Computed values

Measurements on undoped AgAlO2 (Pna21) find a band gap of 2.8 eV (powder). Calculations on Pb replacing Ag (Pb_{Ag}) in beta-AgAlO2 (1 out of 8) with DFT-HSE06 yield a theoretical maximum bandgap in the neighbourhood of the Fermi energy of 2.798 eV and a theoretical energy gap between occupied and unoccupied states of 0.000 eV.
Calculations on P replacing S (P_{S}) (next to 1 Hf and 2 Zr) in HfZr3S4Se4 [P3, #143] (1 out of 12) with HSE06+D3(BJ) yield a theoretical maximum bandgap in the neighbourhood of the Fermi energy of 1.133 eV and a theoretical energy gap between occupied and unoccupied states of 0.000 eV.
Calculations on a neutral In-site vacancy (V_{In}) (site 8 of 8) in In4P3As [Pm, #6] (supercell of 32 atoms) with DFT-PBEsol (remark: doubtful) yield a theoretical maximum bandgap in the neighbourhood of the Fermi energy of 0.283 eV.
Calculations on In substituting for Sc in Sc2ZnO4 [Fd-3m] (1 in 8) with DFT-HSE06 yield a theoretical maximum bandgap in the neighbourhood of the Fermi energy of 4.842 eV and a theoretical energy gap between occupied and unoccupied states of 4.842 eV.
With DFT-HSE06, we obtain for F replacing Cl (F_{Cl}) in a sheet of ZrSe2Cl2 (8.33% F substitution) a theoretical maximum bandgap in the neighbourhood of the Fermi energy of 2.348 eV and a theoretical energy gap between occupied and unoccupied states of 2.348 eV.
Experiment gives SnO2 (rutile, P42/mnm) a band gap of 3.8 eV (powder, UV-vis-NIR diffuse reflectance). With DD-r2SCANH, we obtain for cubic SnO2 [Pa-3, #205] a theoretical maximum bandgap in the neighbourhood of the Fermi energy of 3.386 eV and a theoretical energy gap between occupied and unoccupied states of 3.386 eV.
With DFT-HSE06, we obtain for Co replacing Ni (Co_{Ni}) (site 1 of 2) in Mg2Ni3O8 [C2/m, #12] (1 out of 6) a theoretical maximum bandgap in the neighbourhood of the Fermi energy of 2.472 eV, a theoretical energy gap between occupied and unoccupied states of 2.472 eV, a cell spin magnetic moment of 1 μB and a maximum local spin moment of 0.977 μB.
With DSH, we obtain for Cs4KLiFe2F12 [R-3m, #166] a theoretical maximum bandgap in the neighbourhood of the Fermi energy of 11.14 eV, a theoretical energy gap between occupied and unoccupied states of 11.14 eV and a maximum local spin moment of 4.458 μB.